Simulation summary

compound & space group & measured & method & mean atomic volume [Å^3/atom] \\
\hline
Sc2NiPt & Amm2 & - & r2SCAN meta-GGA & 17.6 \\
monoclinic Ba$_2$UO$_{10}$P$_2$ & C2/m & volume 15.35 Å³/atom (293 K, diffraction) & r2SCAN meta-GGA & 15.7 \\
tetragonal InIr$_2$Sc & P4/mmm & - & r2SCAN meta-GGA & 16.5 \\
monoclinic C$_7$H$_7$Cl$_2$N & P2$_1$/c & - & r2SCAN+rVV10 & 10.6 \\
tetragonal AuAgHf & I4mm & - & r2SCAN meta-GGA & 18.4 \\
tetragonal Zn$_4$IrRh$_3$ & P4/mmm & - & r2SCAN meta-GGA & 13.4 \\
trigonal Mn$_2$CdCsBr$_8$ & P-3 & - & r2SCAN+U+rVV10 & 31.4 \\
K3Bi2NpS6 & C2/m & - & r2SCAN+rVV10 & 26.9 \\
trigonal Pd$_2$BaLiGe$_2$ & P-3m1 & - & r2SCAN meta-GGA & 20.7 \\
orthorhombic FeLa$_3$ & Pnma & - & r2SCAN meta-GGA & 30.8 \\
RhPdSi & F-43m & - & r2SCAN meta-GGA & 14.7 \\
monoclinic Fe$_4$MnV & P2/c & - & r2SCAN meta-GGA & 12.2 \\
trigonal Rb$_3$HI$_2$ & P-3m1 & - & r2SCAN+rVV10 & 41.1 \\
orthorhombic MgTiO$_4$B & Pmc2$_1$ & - & r2SCAN+U & 9.9 \\
Zr4TiFe5 & P4/mmm & - & r2SCAN meta-GGA & 16.1 \\
monoclinic Fe$_2$La$_2$B$_2$C & C2/m & - & r2SCAN meta-GGA & 15.4 \\
orthorhombic La$_2$O$_4$ & Immm & - & r2SCAN meta-GGA & 16.5 \\
monoclinic In$_7$Rh$_4$La$_3$ & C2/m & - & r2SCAN meta-GGA & 22.7 \\
rhombohedral UEu$_3$O$_6$ & R-3 & - & r2SCAN meta-GGA & 16.8 \\
tetragonal FeNaI$_4$ & I-4 & - & r2SCAN+U+rVV10 & 42.5 \\
tetragonal Zn$_2$CuNi$_9$ & P4/mmm & - & r2SCAN meta-GGA & 10.9 \\
tetragonal Tc$_2$ThSi$_2$ & I4/mmm & - & r2SCAN meta-GGA & 17.8 \\
Ti2Pd5Cu & I4/mmm & - & r2SCAN meta-GGA & 14.5 \\
monoclinic InBa$_8$Ge$_2$ & C2/m & - & r2SCAN meta-GGA & 44.4 \\